First-principles data

DFT-HSE06 run on zinc-blende indium phosphide [F-43m] finished: ε_∞ = 9.14; vs measured: electronic permittivity = 9.6 (cubic)
r²SCAN0 run on rock-salt RbBr [Fm-3m] finished: ε_∞ = 2.34; vs measured: electronic permittivity = 2.33 (rock-salt, square of optical refractive index)
DFT-r2SCAN run on YAlO3 [Pnma], on the r2SCAN+rVV10 structure finished: ε_∞ = 3.85; vs measured: electronic permittivity = 3.7 (orthorhombic distorted perovskite (Pbnm), single crystal, along c, 300 K, spectroscopic ellipsometry)
DFT-PBE run on Bi12GeO20 [I23] finished: ε_∞ = 6.17
HSE06+D3 run on rock-salt AgCl [Fm-3m] finished: ε_∞ = 4.27; vs measured: electronic permittivity = 4 (table mostly at 300 K)
DFT-r2SCAN run on lithium metagermanate (Li2GeO3) [Cmc21] finished: ε_∞ = 2.86
DFT-HSE06 run on perovskite potassium zinc fluoride [Pm-3m], on the r2SCAN structure (remark: on the structure from r²SCAN) finished: ε_∞ = 2.19; vs measured: electronic permittivity = 2.17 (single crystal, infrared reflectivity at room temperature)
DFT-HSE06 run on aragonite calcium carbonate [Pnma] finished: ε_∞ = 2.64; vs measured: CaCO3 (calcite, R-3c): electronic permittivity = 2.182 (along c, extrapolated from visible refractive index, refractive index dispersion)
B3LYP run on anglesite (PbSO4) [Pnma] finished: ε_∞ = 3.20
PBEsol+U run on YIG (Y3Fe5O12) [Ia-3d] (remark: on the crystal relaxed again in that, with a U of 3.5 eV on Fe) finished: ε_∞ = 5.88; vs measured: electronic permittivity = 5 (garnet, approximate value)
BLYP run on barium sulfate (BaSO4) [Pnma] finished: ε_∞ = 2.73
DFT-r2SCAN run on (NH4)6Sb4(SO4)3F12 [P3] finished: ε_∞ = 2.52
DFT-r2SCAN run on BaY2ZnO5 [Pnma] finished: ε_∞ = 4.18
revPBE+D3 run on Mg2Si [Fm-3m] finished: ε_∞ = 14.3; vs measured: electronic permittivity = 13.3
DFT-PBEsol run on BiSbTeSe2 [R3m], on the r2SCAN+rVV10 structure (remark: on the structure from r²SCAN+rVV10) finished: ε_∞ = 25.6; vs measured: BiSbTeSe2 (alloy, R-3m): electronic permittivity = 35 (in the basal plane, infrared reflectance and interference fringes)
revPBE+D3 run on double perovskite Ca2InNbO6 finished: ε_∞ = 4.76